1. C5H5ClIN (P21/m), -1.5% uniaxial strain along [001]: HSE06+D3 lattice constant a 6.959 Å, lattice constant b 6.592 Å, lattice constant c 8.370 Å, density 2.141 g/cm³, mean distance to the nearest neighbour 1.242 Å, shortest distance from N to its first shell of neighbours 1.047 Å
2. SrCu2GeSb2 (P-3m1): GGA-PBEsol volume 21.8 Å³ per atom
3. Hg3ZnSTe3 (R3m): GGA-PBEsol bulk modulus 46 GPa
4. Ni3Ag2Cu2 (C2/m): EAM (force field) volume 13.4 Å³ per atom
5. Y3C2 (R-3m), at 5 GPa: GGA-PBEsol density of states within about 0.2 eV of the Fermi level 0.437 states/eV per atom
6. MoCo3Si5 (P3m1): GGA-PBEsol density of states within about 0.2 eV of the Fermi level 0.233 states/eV per atom
7. Y2CoTiO6 (R-3): WC density of states within about 0.2 eV of the Fermi level 0.594 states/eV per atom, spin polarisation near the Fermi level -99.44 %, largest spin moment on one atom 2.463 μB
8. KMgSbBr2Cl4 (C2): HSE mean electron effective mass 1.16 electron masses
9. BaMoSe3 (Pm-3m): HSE12 bulk modulus 82 GPa
10. NbWRu2Ni2 (Imm2): GGA-PBEsol density of states within about 0.2 eV of the Fermi level 1.279 states/eV per atom
11. InGa2AlAs4 (I-4), on the lattice of InGa2AlP4: HSE calculated smallest direct gap 2.005 eV
12. L10 MnPd (P4/mmm): r²SCAN lattice constant a 2.891 Å, lattice constant c 3.565 Å, density 8.990 g/cm³, mean distance to the nearest neighbour 2.713 Å [expt.: a = 2.877, c = 3.585 Å (diffraction)]
13. Sr4CaHg (P4/mmm): r²SCAN bulk modulus 17 GPa
14. C2H8N4O3 (P21/c), at 1 GPa: HSE06+D3(BJ) mean electron effective mass 2.91 electron masses
15. Zr5In2C3 (R-3m): r2SCAN+SOC density of states within about 0.2 eV of the Fermi level 0.244 states/eV per atom
16. Sc3IrO6 (R-3): HSE calculated band gap 3.87 eV